Task: estimate the PBEsol result for InGa3P2As2 (space group Fmm2).
Answer: cell volume per atom 22.9 A^3/atom

Q: What does PBE give for rock-salt ScP (space group Fm-3m)?
A: The cell volume per atom is 18.7 A^3/atom.
When it is measured, the volume is 18.74 Å³/atom (diffraction).

Task: estimate the r²SCAN result for ordered Ga0.8Al0.2P (space group Imm2).
Answer: cell volume per atom 20.3 A^3/atom

Task: estimate the MACE-MPA-0 (machine-learned potential) result for HfGeSi4N8 (space group Pm).
Answer: modulus of rigidity (Hill average) 65.33 GPa, E_VRH 176.0 GPa, highest zone-center phonon frequency of the computed cell 955.4 cm^-1, Hill-averaged Poisson ratio 0.347, longitudinal sound velocity v_l (polycrystalline) 7.666 km/s and transverse elastic wave velocity in the polycrystal 3.711 km/s

Task: estimate the r²SCAN result for the Te_Se defect in pyrite-type PdSe2 (on 1 of 16 sublattice sites).
Answer: lattice parameter a 6.268 angstrom, mean distance between the dopant and its 4 nearest neighbours 2.643 angstrom and atomic volume change ΔΩ/Ω_0 1.522 %

Q: What does r2SCAN+SOC give for a (010) slab of ThWB4 (space group Cmmm) (14.4-Å-thick slab)?
A: The electron work function is 3.10 eV.

Task: estimate the PBEsol result for the (100) surface of ZrO2 (space group P42/nmc) (14.3 Å film).
Answer: IP 5.77 eV

Task: estimate the PBEsol result for a freestanding sheet of ordered HfTe0.5Se1.5 (space group P-3m1) (2 ML) (remark: doubtful).
Answer: density of states N(E) averaged over approximately E_F ± 0.2 eV 0.111 states/eV per atom

Q: What does r²SCAN give for the Fe_Si defect in 2H-SiC (on 1 of 18 sublattice sites)?
A: The largest on-site spin moment is 3.329 μ_B.

Task: estimate the PBEsol result for the neutral V_Hg defect in CsHgF3 (space group P4/mmm) (-1.2% biaxial (001) strain, 30-atom supercell, elemental reference states) (remark: doubtful).
Answer: defect formation energy 2.64 eV

Task: estimate the HSE06 result for a (10-10) film of CdSe (about 11 Å thick, with S for the outermost Se).
Answer: calculated bandgap 2.24 eV

Q: What does PBEsol give for the Bi_Si defect in HfSiN2O (space group P21) (on 1 of 6 sublattice sites)?
A: The total spin magnetic moment of the cell is 0.999 μ_B and the largest on-site spin moment is 0.241 μ_B.

Q: What does HSE06@PBE give for a (100) slab of Li2GeO3 (space group Cmc21) (9.7-Å-thick slab)?
A: The calculated bandgap is 5.65 eV.
When bulk Li2GeO3 (Cmc21) is measured, the optical gap is 6.0 eV.

Task: estimate the SevenNet-l3i5 (machine-learned potential) result for MgZnSi2N4 (space group P2/m).
Answer: cell volume per atom 8.8 A^3/atom

Q: What does optB88-vdW give for GeSb2S2Te2 (space group R3m)?
A: The bulk modulus B_0 is 40 GPa.

Task: estimate the PBE result for the (11-20) surface of YAlO3 (space group R-3c) (10.6 Å film).
Answer: mean nearest-neighbour (NN) spacing 1.950 angstrom, slab thickness d between the centres of the outermost atoms 9.861 angstrom and shortest interatomic distance d_min 1.829 angstrom